Calculated properties

DD-r²SCANH gives Lu2MgSiO6 (I4/m, no. 87) a computed smallest direct gap of 6.585 eV.
r²SCAN-L gives SnAl4SiTe2 (I-4, no. 82) (fixed Al4SnSiSe2 cell) a computed smallest direct gap of 1.074 eV.
MS-B86bl predicts that CdPbCaO2ICl (Cm, no. 8) has a computed smallest direct gap of 3.321 eV.
DD-r²SCANH predicts that wurtzite BAs (biaxially strained by +1% in the (10-10) plane, cell otherwise fixed) has a computed smallest direct gap of 2.900 eV. Experimentally, unstrained BAs (zinc blende, F-43m) has a smallest direct gap of 4.12 eV (300 K, spectroscopic ellipsometry).
HSE06 gives In2Tl3Cl2Br3 (Cm, no. 8) (+2.4% equibiaxial strain in (001)) a computed smallest direct gap of 2.604 eV, an energy relative to the unstrained cell of 3.008 meV/atom and a mean in-plane stress, positive in tension of 0.551 GPa.
DD-RSH-CAM predicts that Na2TaBiO6 (R3) has a computed smallest direct gap of 4.326 eV.
DD-r²SCANH gives ZnMgO2 (P-4m2, no. 115) (P = 5 GPa) a computed smallest direct gap of 5.024 eV. Experimentally, ZnMgO2 (alloy, P63mc) has a band gap of 4.5 eV (film).
DD-r²SCANH predicts that SnPS3 (R-3, no. 148) (uniaxial [11-20] strain of -2%) has a computed smallest direct gap of 2.680 eV.
HSE06+D3(BJ) predicts that HfSe3 (P21/m) has a computed smallest direct gap of 1.023 eV.
r²SCAN predicts that AlIn2PSb2 (Cm, no. 8) (P = 4 GPa) has a computed smallest direct gap of 0.963 eV.
HSE06 gives SnCdP2 chalcopyrite (sheared by +6.75% between the [001] and [100] axes) a computed smallest direct gap of 0.896 eV, an energy relative to the unstrained cell of 16.06 meV/atom and a shear stress of 2.992 GPa. In experiments on unstrained SnCdP2 (chalcopyrite, I-42d), the band gap is 1.17 eV.
HSE06 predicts that Sr2GeSe4 (Ama2) (-2.25% biaxial strain in the (001) plane, other dimensions held) has a computed smallest direct gap of 2.629 eV. Experimentally, unstrained Sr2GeSe4 (Ama2) has a band gap of 2.0 eV (optical).